As measured, unstrained SiN2 (Pa-3) has a = 4.437 Å. Within DFT (r2SCAN), cubic SiN2 (space group Pa-3, no. 205) (-2% uniaxial deformation along [111]) is found to have an a-axis length of 4.416 angstrom, a volumetric mass density of 4.328 g/cm^3, a mean nearest-neighbour distance of 1.603 angstrom, a minimum distance from N to its nearest neighbors of 1.461 angstrom, a distance from nitrogen to the furthest atom in its first coordination sphere of 1.469 angstrom and an average lateral strain of 0.185 %.
Within SG4, hexagonal LiCuS (space group P-6m2, no. 187) is found to have a formation energy per atom of -0.63 eV per atom.
orthorhombic CaGa2S2Se2 (space group Cccm, no. 66) was studied in HSE12 (remark: without LO-TO splitting), where its top zone-centre optical mode equals 392 1/cm.
hexagonal CaTiB4 (space group P6/mmm, no. 191) was studied in DFT (r2SCAN), where its atomic volume equals 10.2 A^3/atom.